First-principles data

hybrid DFT (HSE06) run on rhombohedral PbMgSSe (space group R3m), R3m atomic arrangement with 25% mixed pairs finished: ΔE relative to the R-3m configuration = 1.044 meV per atom
hybrid DFT (HSE06) run on orthorhombic BaIn2B2O7 (space group Cmcm) finished: computed lowest direct bandgap = 4.756 eV
DFT-PBEsol run on cubic Co3CuO (cobalt copper oxide) (space group Pm-3m) finished: ΔE_f = -0.1 eV per atom
DFT (r2SCAN) run on LiFeO3 (space group R-3) finished: ΔE_f = -1.6 eV per atom
HSE06+D3 run on trigonal sulfur (space group P3_221), +1.5% (11-20) biaxial strain finished: (11-20) out-of-plane strain = -0.756 %
LAK run on Ir3RuO8 (space group Immm), +3% uniaxial strain along [100] finished: density of electronic states g(E) within roughly 0.4 eV on either side of the Fermi level = 0.464 states/eV per atom
DFT (LDA) run on Mn2FeSn (space group P4/mmm) finished: density of electronic states g(E) within roughly 0.2 eV on either side of the Fermi level = 0.818 states/eV per atom, average Fermi velocity = 2.299 10⁵ m/s, spin polarization near the Fermi level = 13.54 %, highest spin moment of any atom = 2.029 Bohr magnetons, MAE per atom (> 0 for easy axis) = 0.020 meV per atom, MCA energy density (+ easy axis, − easy plane) = 0.238 MJ/m³
hybrid DFT (HSE06) run on GeW4Se10 (space group P-3m1) finished: computed band gap E_g = 0.0 eV
MACE-MPA-0 (machine-learned potential) run on tetragonal intermetallic LiMnBi (space group P4/nmm) (remark: not the ground state) finished: mean atomic volume = 24 Å^3/atom
MACE-MPA-0 (machine-learned potential) run on rhombohedral intermetallic Nb6V (space group R-3), -0.75% (0001) biaxial strain finished: mean atomic volume = 18 Å^3/atom
DFT-PBEsol run on tetragonal intermetallic LuGa2Al2 (space group I4/mmm), -1% (001) biaxial strain finished: computed band gap E_g = 0.0 eV
DFT (r2SCAN) run on orthorhombic Hf2TaSi2Ge (space group Cmmm) finished: ΔE_f = -0.4 eV per atom
DFT (LDA) run on Ti2AlC MAX phase (space group P63/mmc) finished: density of electronic states g(E) within roughly 0.2 eV on either side of the Fermi level = 0.328 states/eV per atom
DFT-PBEsol run on BaAlCuS3 (space group Cmcm) finished: ΔE_f = -1.2 eV per atom
PET-OMat-S (machine-learned potential) run on orthorhombic intermetallic Mo2IrAg2Pt3 (space group Pmm2) finished: lowest optical-branch frequency at the BZ center (negative for an imaginary mode) = 43.53 cm^-1
r2SCAN+D3(BJ) run on monoclinic C14H8S6 (space group P2_1/c), at p = 4 GPa finished: electron effective mass m* = 1.57 m_0
hybrid DFT (HSE06) run on tetragonal Ba4CuO5 (barium copper oxide) (space group I4/m) finished: highest spin moment of any atom = 0.686 Bohr magnetons
DFT-PBEsol run on monoclinic Sn2NbTe4 (tin niobium telluride) (space group C2/m) finished: density of electronic states g(E) within roughly 0.2 eV on either side of the Fermi level = 0.530 states/eV per atom
SevenNet-l3i5 (machine-learned potential) run on BaAuGa (space group Pnma) (remark: doubtful: it relaxed to a cell whose proportions differ from the given one's by over 8%) finished: mean atomic volume = 27 Å^3/atom
PET-OMat-S (machine-learned potential) run on tetragonal ordered PbSe0.5Te0.5 (space group P4/mmm) finished: mean atomic volume = 33 Å^3/atom
DFT-PBEsol run on thallium(I) oxide, nanosheet (remark: without LO-TO splitting) finished: maximum zone-center phonon frequency (no LO-TO splitting) = 398 cm^-1
EAM (force field) run on trigonal intermetallic TiAg4Cu5 (space group P3m1) finished: lowest optical-branch frequency at the BZ center (negative for an imaginary mode) = 26.16 cm^-1
DFT (r2SCAN) run on tetragonal Mg2Pb2SnSe5 (magnesium lead tin selenide) (space group I4/mmm), at p = 8 GPa finished: a-axis lattice constant = 4.038 Å, cell length c = 28.18 Å, mass per unit volume = 7.058 g/cm3, nearest-neighbor distance averaged over all atoms = 2.707 Å, shortest Sn–neighbor distance in the first coordination shell = 2.775 Å, distance from tin to the furthest atom in its first coordination sphere = 2.855 Å
DFT-PBEsol run on InVO4 (space group Cmcm), at 5 GPa finished: mean atomic volume = 13 Å^3/atom; vs expt.: InVO4 (Cmcm) at ambient pressure: volume 13.53 Å³/atom (diffraction)
optB86b-vdW run on NbS (space group P-6m2) finished: density of electronic states g(E) within roughly 0.2 eV on either side of the Fermi level = 0.636 states/eV per atom, average Fermi velocity = 5.526 10⁵ m/s
MS2 run on orthorhombic ordered In0.25Al0.75P0.75As0.25 (space group Pmm2) finished: computed band gap E_g = 1.7 eV
MACE-MPA-0 (machine-learned potential) run on tetragonal intermetallic MnFe2Ni (space group P4/mmm) finished: second-order elastic constant C44 = 129.2 GPa, ν_VRH = 0.249, longitudinal acoustic velocity (polycrystalline average) = 5.752 km/s, isotropic aggregate V_S = 3.324 km/s, Debye temperature from elastic constants = 490.6 K
DFT (r2SCAN) run on orthorhombic intermetallic Fe5CoMn6 (space group Immm) finished: magnetic moment per atom = 3.2 μ_B/atom
hybrid DFT (HSE06) run on cubic perovskite TlNiF3 finished: mean atomic volume = 14 Å^3/atom
DFT-PBEsol run on Au4Ag2Cd3 (space group C2/m) finished: lowest optical-branch frequency at the BZ center (negative for an imaginary mode) = 18.43 cm^-1
MS2 run on monoclinic PbHg2S3 (lead mercury sulfide) (space group Cc) finished: computed lowest direct bandgap = 1.592 eV
hybrid DFT (HSE06) run on trigonal BaBi2O6 (barium bismuth oxide) (space group P-31m) finished: electron effective mass m* = 0.45 m_0